Calculated properties

With PBEsol, we obtain for substitutional Bi on the Sn site in tetragonal Ag1 Au2 In2 Sn1 (P-4m2) (1 in 4) an electronic density of states near the Fermi level (within about 0.4 eV) of 0.345 states/eV per atom.
With PBEsol, we obtain for a neutral missing Zr atom (site 2 of 4) in triclinic Ca1 O12 Pb3 Zr4 (P1) (40-atom cell, from the pure elements) a ΔEf of 12.89 eV.
With PBEsol, we obtain for substitutional Sn on the Nb site in monoclinic bismuth orthoniobate (C2/c) (1 in 4) an energy of substitution of 5.48 eV.
With rigid-ion Morse (force field), we obtain for the tetragonal O4 Sn1 Zr1(100) surface (I-4m2) (7.9 Å film) a surface energy γ of 1.91 J/m².
With rev-vdW-DF2, we obtain for the (110) surface of SnGeO4 (I41md) (9.2 Å film) (remark: doubtful: it includes the strain energy of another functional's geometry) a surface energy γ of 1.22 J/m².
With r2SCAN, we obtain for the tetragonal Au1 Cu1 Si2 Sr1(100) surface (I-4m2) (6.4 Å film) an average nearest-neighbour interatomic distance of 2.570 Å, a separation of the film's two opposite outermost atomic planes of 4.605 Å and a shortest interatomic distance of 2.366 Å.
With MS-PBEl, we obtain for a neutral Y-on-Pd antisite in orthorhombic Al4 Au1 Pd1 Y2 (Amm2) (32-atom cell) an electronic density of states near the Fermi level (within about 0.4 eV) of 0.373 states/eV per atom.
Calculations on a neutral F vacancy (site 2 of 2) in Rb2PdAgF6 (I4/mmm) (30-atom cell, from the pure elements) with PBEsol yield a ΔEf of 2.69 eV.
With HSE06, we obtain for substitutional As on the vanadium site in m-lanthanum orthovanadate (1 in 4) a unit-cell edge length a of 6.728 Å, a b lattice parameter of 7.272 Å, a unit cell dimension c of 8.402 Å, a mean distance between the dopant and its 4 nearest neighbours of 1.683 Å and a ΔV_atom/V_atom of 0.014 %.
With mBJ, we obtain for substitutional Hf on the Ga site in wurtzite gallium mononitride (1 in 18) a reflectance at 589 nm of 8.542 %, an optical constant n at 589 nm of 1.824, an imaginary part of the refractive index at 589 nm of 0.044 and an optical constant n at 193 nm of 2.942.
With MGGAC, we obtain for the tetragonal Na1 Rb1 Se1(100) surface (P4/nmm) (12.0 Å film) an electron affinity (EA) of 1.24 eV.
Calculations on monoclinic calcium pyroniobate (C2/m) with vdW-DF3-opt1 yield an electron effective mass of 2.20 mₑ.
With PBEsol, we obtain for substitutional Si on the P site (site 1 of 3) in triclinic As2 In7 N2 P3 (P1) (1 in 6) a calculated highest occupied to lowest unoccupied eigenvalue gap of 0.000 eV.
With HSE06, we obtain for substitutional Pt on the Be site in beta-beryllium monoxide (3.12% Pt) a calculated largest energy gap near the Fermi level of 2.562 eV, a calculated highest occupied to lowest unoccupied eigenvalue gap of 2.383 eV, a total spin moment ms of the cell of 2 Bohr magnetons and a maximum spin magnetic moment on a single atom of 1.122 Bohr magnetons. As measured, undoped BeO (wurtzite, P63mc) has a band gap of 10.6 eV.
Calculations on the monoclinic Ba1 Co1 O5 Ta1(010) surface (C2/c) (9.5 Å film) with HSE06 yield an average nearest-neighbour interatomic distance of 1.886 Å, a separation of the film's two opposite outermost atomic planes of 8.469 Å and a shortest interatomic distance of 1.733 Å.
With HSE06, we obtain for substitutional Mo on the vanadium site (site 2 of 2) in orthorhombic B6 Nb1 V4 (Cmmm) (1 in 16) (remark: doubtful: it includes the strain energy of another functional's geometry) an energy of substitution of 0.79 eV.
Calculations on substitutional Si on the Ti site in gamma titanium monoaluminide (1 in 16) with HSE06 yield an energy of substitution of 0.16 eV.
Calculations on a neutral Nb-on-Ta antisite (site 3 of 3) in trigonal C3 Nb2 Ta3 Ti1 (P3m1) (36-atom cell) with r2SCAN yield an electronic density of states near the Fermi level (within about 0.4 eV) of 0.458 states/eV per atom.
With r2SCAN, we obtain for orthorhombic Cd2 Cs1 Li2 Rb1 Te4 (C222) an average volume per atom of 33.6 Å^3/atom.
With MVS, we obtain for the orthorhombic Au3 Y1(001) surface (Pmmn) (5.1 Å film) a work function Φ of 4.04 eV.
With HISS+SOC, we obtain for the orthorhombic As2 In3 Sb1(010) surface (Cmc21) (11.4 Å film) (remark: doubtful: it includes the strain energy of another functional's geometry) a surface energy γ of 0.50 J/m².
Calculations on a neutral Nb-on-Ti antisite in Ti2NbSi2 (P4/mbm) (30-atom cell, from the pure elements) with PBEsol yield a ΔEf of 0.16 eV.
Calculations on the (11-20) surface of In2Al2BAs5 (R3m) (4.0 Å film) with PBEsol yield an E_vac − E_VBM of 5.26 eV.
Calculations on a (111) surface slab of B1 Pd6 Zn2 (about 9 Å thick (on the ordered crystal's own axes), with Rh for the outermost Pd) with HSE06 yield a calculated band gap of 0.00 eV.
With HSE06, we obtain for substitutional Nb on the Sc site (11-fold site) in rhombohedral Au1 Ir2 Sc4 (R-3m) (1 in 16) an electronic density of states near the Fermi level (within about 0.4 eV) of 0.376 states/eV per atom.
With HSE06, we obtain for the orthorhombic Rh2 Si1(100) surface (Pnma) (5.4 Å film) a calculated band gap of 0.00 eV.
With PBEsol, we obtain for substitutional Pb on the Ga site in rhombohedral Al2 As5 B2 Ga1 (R3m) (1 in 4) (remark: doubtful: the moment doesn't fit the electron count, so bands are partly filled on this k-mesh) a total spin moment ms of the cell of 0.556 Bohr magnetons and a maximum spin magnetic moment on a single atom of 0.095 Bohr magnetons.
Calculations on the trigonal Au1 In2 Ni1 Pd1(11-20) surface (P3m1) (8.8 Å film) with r2SCAN yield a work function Φ of 4.49 eV.
Calculations on body-centered cubic vanadium metal with PET-OMat-S (machine-learned potential) yield an average volume per atom of 13.4 Å^3/atom. Experimentally, V (Im-3m) has a volume of 13.82 Å³/atom (diffraction).
Calculations on hexagonal Ba1 Ni2 Pt3 (P6/mmm) with SOGGA11 yield an electronic density of states near the Fermi level (within about 0.4 eV) of 1.183 states/eV per atom.
Calculations on a (110) surface slab of Ag1 Ir2 Mg3 (about 11 Å thick (on the ordered crystal's own axes)) with PBEsol yield a work function Φ of 4.41 eV.
With PET-MAD-S 1.6+D3(BJ) (machine-learned potential), we obtain for monoclinic Be2 Se3 Te1 Zn2 (Pm) an incompressibility of 65 GPa.